Calculated properties

[PET-OMAD-S (machine-learned potential)] GeSiS2Se2 (C2), C2 order with 50% unlike pairs: cell volume per atom = 24.4 Å³ per atom
[PET-MAD-S 1.6 (machine-learned potential)] wurtzite gallium(III) arsenide, under uniaxial strain of -0.75% in the [11-20] direction: cell volume per atom = 22.7 Å³ per atom; vs experimental value: unstrained GaAs (F-43m): volume = 22.59 Å³/atom (diffraction)
[SevenNet-0+D3(BJ) (machine-learned potential)] MgZnO2 (P-4m2): cell volume per atom = 12.1 Å³ per atom
[PBE+D3(BJ)] MoSTe (P3m1): cell volume per atom = 20.5 Å³ per atom
[optB88-vdW] cubic Cs₂NaInCl₆ (cesium sodium indium chloride) (Fm-3m, #225): cell volume per atom = 29.5 Å³ per atom
[PET-MAD-S 1.6 (machine-learned potential)] tetragonal ordered Zr₀.₅Ti₀.₅O₂ (P-4m2, #115), under an applied pressure of 12 GPa: cell volume per atom = 10.0 Å³ per atom
[GGA-PBEsol] triclinic Be₄La₂YScO₁₀ (P1, #1): cell volume per atom = 10.7 Å³ per atom
[SevenNet-l3i5+D3(BJ) (machine-learned potential)] trigonal ordered GaTe₀.₂₅Se₀.₇₅ (P3m1, #156), under uniaxial strain of +2.4% in the [11-20] direction: cell volume per atom = 26.5 Å³ per atom
[SevenNet-0 (machine-learned potential)] rhombohedral PbB₂SnO₆ (R-3, #148): cell volume per atom = 12.5 Å³ per atom
[PET-OMat-S (machine-learned potential)] Ga (I-43d): cell volume per atom = 19.0 Å³ per atom; vs experimental value: Ga (Cmcm): volume = 18.68 Å³/atom (257 K, diffraction)
[GGA-PBE] monoclinic ordered Hf₀.₅Ti₀.₅O₂ (P2/c, #13), biaxially strained by +0.8% in the (001) plane: cell volume per atom = 11.5 Å³ per atom
[EDIP (force field)] 51R-silicon carbide, biaxially strained by +1.5% in the (0001) plane: cell volume per atom = 10.6 Å³ per atom; vs experimental value: unstrained SiC (51-layer polytype, R3m): volume = 10.34 Å³/atom (diffraction)